1. niobium(II) sulfide (P-6m2), ε_[1-100] = -0.75%, uniaxial: HISS mean atomic volume 15.1 Å³/atom [experimental value: unstrained NbS (P-6m2): volume = 15.55 Å³/atom (diffraction)]
2. Fe6IrGa (R-3m): WC density of states within about 0.2 eV of the Fermi energy 0.810 states/eV per atom, spin polarization near the Fermi level -34.26 %, highest spin magnetic moment among all atomic sites 2.564 μ_B
3. rock-salt ZnO (Fm-3m), -1.5% uniaxial strain along [111], other dimensions held: rigid-ion Morse (force field) strain energy 2.298 meV/atom, uniaxial stress (tension positive) -5.466 GPa
4. CdPd7 (Fm-3m): WC mean atomic volume 15.1 Å³/atom
5. cadmium aluminum oxide (Imma), biaxially strained by +4.5% in the (001) plane: GGA-PBEsol mean atomic volume 11.1 Å³/atom
6. ordered LaTa0.5Nb0.5O4 (C2), biaxially strained by -0.8% in the (100) plane: PBE0 calculated bandgap 6.15 eV
7. NaZnAs (P63/mmc): GGA-PBEsol calculated bandgap 0.44 eV
8. CsSbTe2 (R3m): vdW-DF2 enthalpy of formation -0.64 eV per atom
9. GaYSc6N8 (C2): LDA (remark: doubtful: the gap is so narrow that the bands may be inverted) hole effective mass mh* harmonically averaged over directions 0.345 m_0
10. Zr5RuN5 (C2/m), ε_[100] = -1.5%, uniaxial: GGA-PBEsol (remark: doubtful) strain energy 2.080 meV/atom
11. MnIn2S2Se2 (C2), spins 120° spiral: LDA+U net spin moment 0.00 μB per atom
12. ordered Hf0.5Zr0.5NbGa (P4/nmm): GGA-PBEsol R(589 nm) 51.26 %, n(589 nm) 3.125, optical constant k at λ = 589 nm 2.938, n(193 nm) 1.928, optical constant k at λ = 193 nm 2.173
13. C3H6N2S (P21/c), external pressure of 0.5 GPa: LDA mean atomic volume 8.2 Å³/atom [experimental value: C3H6N2S (P21/c) at ambient pressure: volume = 9.55 Å³/atom (120 K, diffraction)]
14. XeCl4 (I4/m), at 4 GPa: HLE17 calculated bandgap 1.85 eV
15. C10H8N2 (P21/c), external pressure of 3 GPa: rVV10 hole effective mass mh* harmonically averaged over directions 2.453 m_0
16. Pt5Ag3 (Amm2), -0.5% biaxial strain in the (001) plane: PET-OMat-S (machine-learned potential) mean atomic volume 16.2 Å³/atom